Simulation summary

Compound & Symmetry & System & Method & Remark & ε_∞ (isotropic average) & Direction-averaged n(0) & lab value \\
\hline
InAlP2 & P-4m2 & +1.5% biaxial strain in the (100) plane & PBEsol & doubtful & 9.687 & 3.112 & InAlP2 (alloy, F-43m): refractive index 2.9251 (film, at 1735.21 nm, spectroscopic ellipsometry at 1.735 µm) \\
Cs2NaInBr3Cl3 & Fmm2 & - & PBEsol & - & 3.196 & 1.788 & - \\